Computed values

r²SCAN run on cubic CuIn₅Se₈ [F-43m] (remark: doubtful: the average over energy may be far from the value at the Fermi level itself, and can even change the other way) finished: density of states within about 0.4 eV of the Fermi level = 0.277 states/eV per atom
LDA run on orthorhombic ordered Mg₀.₇₅Zn₀.₂₅O [Pmmm], magnesium-site indium (site 1 of 2), x_In = 16.7% finished: theoretical widest gap near the Fermi level = 1.529 eV, theoretical gap between filled and empty levels = 0.000 eV
PET-MAD-S 1.6+D3(BJ) (machine-learned potential) run on rhombohedral Sb₂S₃ (antimony(III) sulfide) [R-3m], 2D form, 1-layer-thick film finished: cleavage energy = 0.36 J/m²
GGA-PBE run on orthorhombic ordered PtGe₀.₅Si₀.₅ [Pmn2₁], (1 0 0) slab, 3.7 Å thick film finished: surface energy = 0.84 J/m²
GGA-PBEsol run on monoclinic Mg₂CdZnS₄ [Pm], sulfur-site chlorine (next to 3 Mg and 1 Zn), 1/16 substitution finished: lattice constant a = 6.963 Å, lattice constant b = 3.986 Å, lattice constant c = 6.923 Å, mean distance from the doped site to its 4 nearest neighbours = 2.824 Å, change in volume per atom = 1.886 %
LDA run on monoclinic ScNbP₂Br₂ [Pm], 2D form, 1-layer-thick film (remark: doubtful) finished: ionization energy = 5.94 eV
HSE06@PBE run on hexagonal KMgAs [P6₃mc], (11-20) slab, 4.5 Å thick film finished: theoretical band gap = 1.60 eV
rev-vdW-DF2 run on α-SnSe [Pnma], sheet, 3 layers (remark: doubtful: the k-points may have missed a band edge, or a crossing of bands) finished: electron affinity = 3.80 eV; vs measured: SnSe (orthorhombic (GeS-type, Pnma)): electron affinity = 4.03 eV ((100) face, photoemission plus optical absorption)
GGA-PBE run on triclinic MgZnH₄Se₂O₁₀ [P-1] finished: density = 3.362 g/cm³, mean distance to the nearest neighbour = 1.490 Å, lattice constant a = 5.397 Å, lattice constant b = 5.452 Å, lattice constant c = 7.762 Å, mean distance from Mg to its 6 nearest neighbours = 2.115 Å
PBE+D3(BJ) run on rhombohedral CdInAlO₄ [R3m], neutral oxygen monovacancy (site 2 of 4), 28-atom supercell, elemental reference states (remark: doubtful: it includes the strain energy of another functional's geometry) finished: formation energy = 4.08 eV
PW91 run on tetragonal Ba₄F₄BrClI₂ [I4mm] (remark: doubtful) finished: hole mass (harmonic mean over directions) = 1.158 m_e
GGA-PBEsol run on orthorhombic ordered Sn₀.₅Ge₀.₅O₂ [Cmmm] finished: lattice constant a = 6.451 Å, lattice constant b = 6.562 Å, lattice constant c = 3.060 Å
GGA-PBE run on cubic Ti₄Co₇Ge₆ [Im-3m], neutral cobalt-on-germanium antisite defect, 34-atom supercell, elemental reference states finished: formation energy = 1.33 eV
GGA-PBE run on MgSiP2 [R-3m], (10-10) surface, 7.1 Å film finished: work function = 4.69 eV
rev-vdW-DF2 run on tetragonal Pb₂Sn₂Te₃Se [I4/mmm] (remark: doubtful: it includes the strain energy of another functional's geometry) finished: formation energy = -0.36 eV per atom
LDA run on rutile rhodium(IV) oxide, (1 0 0) slab, 11.2 Å thick film (remark: doubtful: it includes the strain energy of another functional's geometry) finished: surface energy = 2.19 J/m²
PET-MAD-S 1.6 (machine-learned potential) run on rhombohedral Hf₂CN [R-3m], neutral carbon-on-nitrogen antisite defect, 28-atom supercell, elemental reference states finished: formation energy = 1.60 eV
GGA-PBE run on rhombohedral ordered Si₀.₃Ge₀.₇ [R3m], neutral native silicon interstitial, supercell of 40 atoms (remark: doubtful) finished: net spin moment of the cell = 0.222 μB, largest spin moment on one atom = 0.035 μB
r²SCAN run on trigonal K₃NaTe₂O₆ [P-3] finished: volume = 18.3 Å³ per atom
GGA-PBEsol run on orthorhombic Cd₂Zn₂Se₃S [Fmm2] finished: theoretical band gap = 0.83 eV
GGA-PBE run on ilmenite-type zinc tin trioxide [R-3] finished: formation energy = -1.50 eV per atom
GGA-PBEsol run on hexagonal Pt₆SiGe₂ [P-6] finished: density of states within about 0.4 eV of the Fermi level = 0.219 states/eV per atom
SevenNet-l3i5 (machine-learned potential) run on orthorhombic TiSiO₄ (titanium orthosilicate) [Pmc2₁] finished: shear modulus (Hill average) = 22.68 GPa, Young's modulus (Hill average) = 47.38 GPa, Poisson's ratio (Hill average) = 0.045, longitudinal speed of sound in a polycrystal = 4.912 km/s, transverse speed of sound in a polycrystal = 3.391 km/s, elastic Debye temperature = 407.2 K
r²SCAN+D3(BJ) run on NaLi5ZnGa2 [Cm] finished: density of states within about 0.4 eV of the Fermi level = 0.343 states/eV per atom